Calculated properties

r²SCAN predicts that calcite lutetium orthoborate (R3̄c, rhombohedral) has a calculated minimum direct band gap of 6.084 eV.
PET-OMAD-S (machine-learned potential) predicts that TaTiC2 (P-4m2) has a volume per atom of 13.4 A^3/atom.
Stillinger-Weber (force field) gives zinc-blende ZnS (F-43m) (at 4.5 GPa) a volume per atom of 18.9 A^3/atom. Experiment gives ZnS (F-43m) at ambient pressure a volume of 19.09 Å³/atom (diffraction).
r²SCAN gives ZrNbSi₂ (R3̄m, rhombohedral) a volume per atom of 18.2 A^3/atom.
PET-OMAD-S (machine-learned potential) gives Ru₃OsAl₈ (Immm, orthorhombic) a bulk modulus of 171 GPa.
PBEsol predicts that ScAuGe (P6₃mc, hexagonal) (at p = 5 GPa) has a direction-averaged ω_p of 1.679 eV, a free-carrier plasma energy in the ab plane of 1.845 eV, an intraband plasma energy for polarisation parallel to the c axis of 1.284 eV, a direction-averaged ρλ of 62.26 10⁻¹⁶ Ω m² and a resistivity–mean free path product in the basal plane of 63.54 10⁻¹⁶ Ω m².
Stillinger-Weber (force field) predicts that CdZn₃S₄ (Cm, monoclinic) has a volume per atom of 21.1 A^3/atom.
r²SCAN predicts that WTaGe₂Si₂ (P4mm, tetragonal) has a volume per atom of 14.7 A^3/atom.